DFT results

With r2SCAN, we obtain for CoGaAl (space group P42/mmc) an elastic constant C33 of 340.0 GPa, an elastic constant C44 of 66.99 GPa, a Poisson's ratio (Hill average) of 0.256, a longitudinal speed of sound in a polycrystal of 6.399 km/s, a transverse speed of sound in a polycrystal of 3.667 km/s and an elastic Debye temperature of 497.0 K.

Calculations on TaNbPt3 (space group P4mm) with PET-OMat-S (machine-learned potential) yield a bulk modulus of 225 GPa.

With PBEsol, we obtain for Li5HF4 (space group R-3m) an energy of formation of -2.5 eV per atom.

With HSE12, we obtain for BiSbSe2Te (space group P3m1) a computed band gap of 1.0 eV. Experimentally, BiSbSe2Te (alloy, R-3m) has a band gap of 0.26 eV (5 K, onset of infrared transmittance).

Calculations on Pd6CuIn2 (space group C2/m) with r2SCAN yield a density of states within about 0.2 eV of the Fermi level of 0.373 states/eV per atom.

Calculations on Zr4AgC2Bi (space group P-6m2) with r2SCAN yield a reflectance at 589 nm of 50.26 %, a refractive index at 589 nm of 2.458, an extinction coefficient at 589 nm of 2.794, a refractive index at 193 nm of 1.955 and an extinction coefficient at 193 nm of 2.031.

Calculations on CoFe3Ni4 (space group P4/mmm) (+4.5% shear strain between [100] and [001]) with PBEsol+DMFT yield a largest lasting moment of a d shell in the paramagnet of 2.113 μB and a largest instantaneous moment of a d shell of 2.530 μB.

Calculations on Cu4Ag2Al9 (space group C2/m) (-0.75% uniaxial strain along [010]) with PBEsol yield a volume of 15 Å³ per atom.

Calculations on CaTaO3 (space group I4/mcm) with r2SCAN yield a density of 7.198 g/cm³, a mean distance to the nearest neighbour of 2.115 Å, a lattice constant a of 5.547 Å, a lattice constant c of 8.068 Å and a mean distance from the Ca site to its 12 nearest neighbours of 2.814 Å.

Calculations on InGa3P2Sb2 (space group I-4m2) with PET-OMat-S (machine-learned potential) yield an energy of formation of -0.2 eV per atom.

Calculations on Heusler DyPd2Pb with PBEsol+U yield a net moment of 1.2 μB per atom.

Calculations on GeCO4 (space group I-4) with r2SCAN (remark: doubtful: two programs disagree under PBEsol) yield a refractive index at 193 nm of 2.409 and an extinction coefficient at 193 nm of 0.227.